First-principles data

Compound & Space group & System & Method & Remark & Result & measured \\
\hline
MnTi2S6 & No. 12 & - & r2SCAN+rVV10, harmonic & - & min ω_opt(Γ) (r2SCAN, < 0 if imaginary) 93 1/cm; highest Γ-point phonon frequency without LO-TO splitting (r2SCAN) 375 1/cm; DFT (r2SCAN) frequency of the lowest-lying period-doubling lattice mode (imaginary taken as negative) 22 1/cm; largest imaginary phonon frequency (r2SCAN, given as negative, 0 if none) 0 1/cm; ω_max (r2SCAN) 389 1/cm; phonon DOS centroid (r2SCAN) 235 1/cm & - \\
orthorhombic perovskite CaVO3 & - & - & r2SCAN, from the Fermi surface & - & mean intraband plasma frequency 2.21 eV & - \\
BaSbSe2F & No. 2 & - & AMSET (on HSE06's bands) & - & photodiode electron mobility μn 27.1 cm2/V·s; hole mobility in the photodiode 2.4 cm2/V·s & - \\
Hf6Cu7Zn16 & No. 225 & - & r2SCAN, for the best-conducting or the mean polarisation & above a zero of ε1 at 0.89 eV that is too damped to count & energy of the first plasmon for the polarisation of highest conductivity or averaged over polarisations 14.74 eV & - \\
NbSi & Pnma & - & r2SCAN & - & bulk modulus 197 GPa & - \\
(21-30) Zr5Al3N surface & No. 193 & - & r2SCAN & - & γ_surf 1.92 J m⁻² & - \\
CaGa2O4 & P21 & (100) surface & r2SCAN+rVV10 & perhaps lowered by a distortion & γ_surf 1.47 J m⁻² & - \\
Mg2HgZn2Se5 & No. 119 & - & r2SCAN+rVV10 & - & highest AO figure of merit for longitudinal acoustic waves 8.58 10⁻¹⁵ s³/kg; maximum n⁷p²/(ρv) for Brillouin scattering 34.4 10⁻⁹ m² s/kg; dn_avg/dP -4.72 10⁻³ per GPa; maximum stress-optic coefficient 22.12 per TPa & - \\
NbTe3 & No. 63 & - & r2SCAN+rVV10 & - & enthalpy of formation -0.43 eV atom⁻¹ & - \\
Sb2TeCl & R-3m & - & r2SCAN+rVV10 & - & atomic volume 32.3 Å³ per atom & - \\
Ti2V2O7 & P-1 & (230) surface & r2SCAN & - & γ_surf 1.20 J m⁻² & - \\
BaCaPd & No. 14 & - & r2SCAN & - & enthalpy of formation -0.45 eV atom⁻¹ & - \\
(10-12) Cu2SiSe3 surface & No. 144 & - & r2SCAN+D4 & may be polar & γ_surf 0.55 J m⁻² & - \\
PbZrO4 & No. 88 & - & HSEsol & - & atomic volume 11.7 Å³ per atom & - \\
CdSiP2 & No. 122 & - & AMSET without the carriers' screening of phonons (r2SCAN's bands fitted to HSE06's, with spin-orbit coupling) & - & AMSET-calculated hole mobility μh at 600 K 45 cm2/V·s; maximum p-type power factor at 600 K from AMSET 33.8 μW/(cm K²); Seebeck coefficient calculated with AMSET at 600 K and a hole concentration of 10¹⁹ cm⁻³ 405 μV/K; p-type zT_max at 600 K for an assumed κ_lat 0.84; μh (AMSET, 600 K, second-best axis) 41 cm2/V·s; intrinsic hole–polar-phonon scattering rate at 600 K 56.7 per ps & - \\
Ba2Mg3F10 & No. 12 & - & DD-r2SCANH with spin-orbit coupling & - & calculated bandgap 12.87 eV & - \\
GeTeS & No. 14 & - & r2SCAN+rVV10 & - & net magnetic moment μ 0.00 Bohr magnetons per atom & - \\
monoclinic GaTe & No. 12 & - & HSE06 & - & calculated minimum vertical gap between the valence and conduction bands 1.70 eV & band gap = 1.65 eV (room-temperature photoluminescence peak) \\
(221) Nb4CoSi surface & No. 124 & spin-unpolarized & r2SCAN & - & WF 4.09 eV & - \\
orthorhombic ZnSiN2 & Pna21 & - & HSE06 & - & ε(0) 9.2 & - \\
LaCu3Cr4O12 & Im-3 & - & r2SCANh & - & atomic volume 9.7 Å³ per atom & - \\
Sr2RhO4 & No. 142 & - & r2SCAN & the magnetic order is undecided & maximum local magnetic moment 0.52 μB; μ0M 0.12 T; magnitude of the spin polarisation of the Fermi-level density of states 100 %; energy of the lowest non-ferromagnetic order relative to the ferromagnetic state 1 meV per magnetic atom & - \\
MgCoNi & Imma & (110) surface & r2SCAN & - & WF 4.06 eV & - \\
ZnSnF4 & No. 36 & - & r2SCAN+rVV10 & - & ρ_calc 5.17 g cm⁻³; energy above the lowest-energy combination of other phases 21 meV/atom; cohesive energy of the solid 3.96 eV atom⁻¹ & - \\
AgZnGaS3 & I-42d & temperature: 300 & Boltzmann equation in r2SCAN & - & r2SCAN BTE lattice thermal conductivity at room temperature, averaged over x, y and z 2.10 W/m-K; lowest directional κL at room temperature (r2SCAN) 2.06 W/m-K; lattice thermal conductivity anisotropy κ_max/κ_min at room temperature (r2SCAN) 1.03; r2SCAN average phonon linewidth-to-frequency ratio at room temperature 2.1 %; relative coherence contribution to the lattice thermal conductivity at room temperature (BTE, r2SCAN) 9.73 % & - \\
PbSc2Te4 & No. 12 & - & r2SCAN+rVV10 & - & bulk modulus 39 GPa & - \\
(01-2) CdSnGeAsP surface & No. 1 & - & r2SCAN & - & γ_surf 0.50 J m⁻² & - \\
Mg3ReH7 & No. 194 & - & r2SCAN with independent particles and HSE06's gap, at 589 nm & - & birefringence at 589 nm (if below the direct band gap) 0.048; refractive index n at 589 nm (below the direct band gap) 2.23 & - \\
orthorhombic MgSiN2 & No. 33 & - & HSE06 & - & κph at room temperature along the most thermally conductive direction, from the BTE at the HSE06 level 61.08 W/m-K & - \\
V3SCl7 & No. 156 & temperature: 300 & HSE06+D3 & - & τ_4ph⁻¹/τ_tot⁻¹ for heat-carrying phonons at room temperature (HSE06, Boltzmann equation) 6.3 %; cutoff MFP giving half of the total lattice thermal conductivity at room temperature by the BTE with the HSE06 hybrid functional 37.3 nm & - \\
Li2BeSiS4 & Pc & (010) surface & r2SCAN & - & ionisation energy 6.44 eV & - \\
chalcopyrite LiAlTe2 & - & - & HSE06 & - & calculated minimum vertical gap between the valence and conduction bands 3.12 eV; calculated electronic band gap Eg with SOC included 2.88 eV; ρ_calc 4.00 g cm⁻³; energy above the lowest-energy combination of other phases -54 meV/atom & - \\